## BiSbSeTe2, neutral Bi vacancy (next to 4 Se and 2 Te) in a sheet, 20-atom cell
PBEsol results
remark: doubtful
net magnetic moment of the simulation cell (spin only): 0.001 μB
highest spin magnetic moment among all atomic sites: 0.000 μB

## Ge₂SSe (space group No. 11), 2D form, layer count 1
PBE results
calculated minimum vertical band gap: 1.389 eV
experiment: bulk Ge2SSe (alloy, Pnma): smallest direct gap = 1.38 eV (polarised absorption and photoreflectance)

## Zn₅S₃SeTe (space group No. 44), (100) facet, thickness t = 5.9 Å
PBEsol results
calculated Eg: 1.35 eV

## ZrGa₂ (space group No. 65), (010) facet, thickness t = 6.5 Å
PBEsol results
remark: doubtful: it includes the strain energy of another functional's geometry
E_surf: 1.38 J/m2

## TiSi3C4 (space group P3m1), (11-20) surface, 7.8 Å film
r²SCAN+rVV10 results
remark: doubtful: it includes the strain energy of another functional's geometry
E_surf: 2.59 J/m2

## Au₂WS₄ (space group No. 111)
LDA results
me*: 0.51 m_e

## rocksalt yttrium mononitride (space group No. 225), (110) facet, thickness t = 6.9 Å
PBE results
E_surf: 1.98 J/m2

## wurtzite aluminium phosphide (space group No. 186), (101̄0) facet, thickness t = 16.7 Å
PBEsol results
E_surf: 0.88 J/m2

## CdGeBrCl₅, 2D form
r2SCAN results
remark: doubtful: it includes the strain energy of another functional's geometry
mixing enthalpy ΔH_mix with respect to CdGeBr₆ and CdGeCl₆ in the same 2D structure: 1.404 meV atom⁻¹

## α-tin(II) sulfide, (110) facet, thickness t = 3.8 Å
rev-vdW-DF2 results
ionization potential: 5.41 eV
experiment: SnS (Pnma): ionisation energy = 4.71 eV (single crystal, 300 K, XPS)

## WMoN₂ (space group No. 156)
LDA results
average volume per atom: 11.4 Å³/atom

## SnGe₅Si₂ (space group No. 160), neutral germanium-site vacancy (V_Ge) (site 4 of 5), cell size N_atoms = 32
PBE results
average outward breathing displacement of the defect's nearest neighbours: -0.308 Å
largest displacement magnitude among host-lattice atoms: 0.438 Å

## CoIr (space group No. 123)
PBEsol results
bulk modulus: 320 GPa

## germanium monotelluride (GeTe), film with its surfaces parallel to the (112̄0) planes, thickness of about 13 Å, with substitution of the outermost Ge by Cd
LDA results
electron affinity: 4.48 eV

## tungsten mononitride (WN) (space group No. 194)
PBEsol results
electronic density of states near the Fermi level (within about 0.4 eV): 0.406 states/eV per atom

## BaSrTi2O6 (space group R3m), Bi substituting for Ti (site 2 of 2), 25% Bi
PBEsol+U results
remark: doubtful
net magnetic moment of the simulation cell (spin only): 0.440 μB
highest spin magnetic moment among all atomic sites: 0.077 μB